DFT results

Within AM05, CdSc$_2$S$_4$ (space group Fd-3m) is found to have a calculated band gap E$_g$ of 0.82 eV. Measurements on it find an optical gap of 2.3 eV (spinel, optical absorption).

Within HSE06, corrected for spin-orbit coupling, BiSeI (space group Pnma) (remark: it relaxed far from the starting structure) is found to have a calculated band gap E$_g$ of 1.29 eV. When it is measured, the optical gap is 1.28 eV (optical absorption).

Within G0W0@r²SCAN, zircon (ZrSiO$_4$) (at the r²SCAN equilibrium geometry) is found to have a calculated band gap E$_g$ of 7.30 eV. When it is measured, the band gap is 7.1 eV (estimate from synchrotron-excited luminescence spectra).

Td-WTe$_2$ was studied in PBE+U, where its calculated band gap E$_g$ equals 0.22 eV. Measurements on WTe2 (Pmn21) find a band gap of 0.07 eV (nanostructure, 1 layer, micro-focus laser ARPES at 30-40 K).